{"formula": "Mo2SSe2Te", "sg": "P-3m1", "xc": "MACE-MPA-0 (machine-learned potential)", "remark": "doubtful: it includes the strain energy of another functional's geometry", "formation enthalpy [eV atom⁻¹]": -0.6}
{"formula": "TlBiBr4", "sg": "Cmmm", "xc": "GGA-PBEsol", "me* [m₀]": 0.37}
{"formula": "LaScHf2O7", "sg": "C2", "xc": "MACE-MPA-0+D3(BJ) (machine-learned potential)", "frequency of the lowest Γ-point optical mode (negative values denote imaginary frequencies) [cm⁻¹]": 44.37}
{"formula": "ZnSnS3", "sg": "P3m1", "case": "P3m1 before relaxation", "xc": "PBE+D3(BJ)", "bulk modulus B [GPa]": 28}
{"formula": "PbGeO4", "sg": "I41md", "xc": "r²SCAN", "remark": "doubtful: it includes the strain energy of another functional's geometry", "formation enthalpy [eV atom⁻¹]": -1.3}
{"formula": "spinel MnCr2O4", "xc": "HSEsol", "magnetization M [μ_B/atom]": 0.1, "experimental value": "net moment = 0.157 μB/atom (roughly, in a non-collinear spiral order, at 5 K, from magnetisation curves, on a powder)"}
{"formula": "LiNbO3", "sg": "P4mm", "xc": "GGA-PBEsol", "calculated E_gap [eV]": 1.9, "experimental value": "LiNbO3 (R3c): optical gap = 3.9 eV (single crystal)"}
{"formula": "SnSi3Ge4", "sg": "R3m", "case": "-1.5% biaxial strain in the (0001) plane", "xc": "GFN1-xTB (tight binding)", "calculated E_gap [eV]": 0.0}
{"formula": "In4Te2SeS", "sg": "P3m1", "case": "+4.5% biaxial strain in the (0001) plane, other dimensions held", "xc": "PET-MAD-S 1.6+D3(BJ) (machine-learned potential)", "elastic strain energy [meV/atom]": 30.85, "average in-plane stress (σxx + σyy)/2 (tensile > 0) [GPa]": 3.184}
{"formula": "Ag3AsSe3", "sg": "R3c", "case": "-2% biaxial strain parallel to (0001)", "xc": "GGA-PBE", "lattice parameter a [angstrom]": 11.19, "unit cell dimension c [angstrom]": 9.693, "theoretical density [g/cc]": 6.021, "mean nearest-neighbor separation [angstrom]": 2.498, "shortest Ag–X distance (X in the first shell) [angstrom]": 2.555, "longest Ag bond length in the first coordination shell [angstrom]": 2.864, "experimental value": "unstrained Ag3AsSe3 (R3c): a = 11.299, c = 8.759 Å (diffraction)"}
{"formula": "β-Ti3Au", "sg": "Pm-3n", "case": "-0.8% biaxial strain in the (001) plane", "xc": "GGA-PBEsol", "calculated E_gap [eV]": 0.0, "experimental value": "unstrained Ti3Au (A15, Pm-3n): band gap = 0 eV (a metal, no gap)"}
{"formula": "CuCr4FeS8", "sg": "F-43m", "xc": "GGA-PBE", "magnetization M [μ_B/atom]": 0.5, "experimental value": "Fe0.5Cu0.5Cr2S4 (alloy, F-43m): saturation moment per atom = 0.4571 μB (4 K, SQUID magnetometry)"}